formula	space group	case	method	remark	calculated bandgap [eV]	observed
TiNbMoSi6 (titanium niobium molybdenum silicide)	P2	-	WC	-	0.00	-
VN	F-43m	-	PW91	-	0.00	VN (NaCl type, Fm-3m): band gap = 0 eV (a metal, no gap)
Mn2STe	P3m1	-	DFT (PBE)	not the ground state	0.00	-
AgLiTaNbO6	R3	in the unit cell of NaLiTaNbO6	HSE06@PBE	-	3.99	-
K3TeF	Pm-3m	+2.4% biaxial (001) strain at constant perpendicular cell length	DFT (PBEsol)	-	2.21	-
PbZnO2 (lead zinc oxide)	P4mm	at 6 GPa	HSE06@PBE	-	2.22	-
tetradymite-type Sb2SeTe2	-	ε_biax = +0.8% in the (0001) plane	vdW-DF-C09	-	0.00	unstrained Sb2SeTe2 (R-3m): band gap = 0.34 eV (296 K, optical transmission)
Pt3TeS2Se3	-	sheet, -1% biaxial strain in its plane	rSCAN	-	1.55	-
W2MoReTe8	Pm	-1.6% biaxial strain in the (001) plane	PBE+D3(BJ)	-	0.00	-
SnSi11 (tin silicide)	P-4m2	ε_biax = +3% in the (001) plane	HSE06 hybrid DFT	-	0.52	-
ordered Sr0.5Ca0.5ZrO3	P4/mmm	-	HSE06@PBE	-	5.19	-
ordered Hf0.25Ti0.75O2	Cmmm	-	DFT (PBE)	-	1.93	-
tetragonal PbTiO3	P4mm	+2.4% uniaxial strain along [100], other dimensions held	GW (G0W0 from PBE)	-	3.59	-
CdSnSbBi	R3m	-	DFT (PBE)	-	0.00	-
NbCoSi (niobium cobalt silicide)	P-62m	-	r2SCAN meta-GGA	-	0.00	-
Sn5Ge6Si3	R3m	-1.5% biaxial (0001) strain at constant perpendicular cell length	DFT (PBEsol)	-	0.00	-
ordered Sn0.5Ge0.25Si0.25S2	Cmm2	-	revPBE	-	0.00	-
KNaGeAs2	Ima2	-0.5% biaxial strain in the (001) plane	HSE06@PBE	-	1.32	-
Y2GeSiO7	Cm	+3% uniaxial strain along [001], other dimensions held	HSE06@PBE	-	6.20	-
AgReO4 (silver rhenium oxide)	I41/a	ε_biax = +2.4% in the (100) plane	HSE06@PBE	-	3.83	-
RuCo2NiSi8 (ruthenium cobalt nickel silicide)	R3m	at 5 GPa	r2SCAN meta-GGA	-	0.00	-
CsAgMoS4	F-43m	-	HSEsol	-	2.59	-
ordered In0.5Sc0.25Al0.25N	P3m1	in the unit cell of In2GaAlN4	GW (G0W0 from PBE)	-	1.63	-
CdZn3SO3	Pm	ε_biax = +0.75% in the (001) plane	HSE06@PBE	-	1.50	-
rock-salt CdTe	Fm-3m	-	HSE06 hybrid DFT	-	0.00	CdTe (F-43m): band gap = 1.44 eV (298 K)
Na4AsBr	I4/mmm	-	DFT-LDA	-	0.00	-
ordered Ge0.5Si0.5O2	P21	-	mBJ	-	6.38	-
CaZnTe2Se8	I-4	at 4 GPa	DFT (PBEsol)	-	0.00	-
WTiSi2 (tungsten titanium silicide)	Pmm2	+2% biaxial (001) strain at constant perpendicular cell length	DFT (PBE)	-	0.00	-
ordered MgS0.8Te0.2	R3m	-	PBE+D3(BJ)	-	1.22	-
In6NP3Sb2	P3m1	-	r2SCAN meta-GGA	-	0.00	-
cubic Y2O3	Ia-3	-1.5% biaxial strain in the (001) plane, other dimensions held	DFT (PBE)	doubtful: the k-points may have missed a band edge, or a crossing of bands	4.26	unstrained Y2O3 (cubic, Ia-3): band gap = 5.6 eV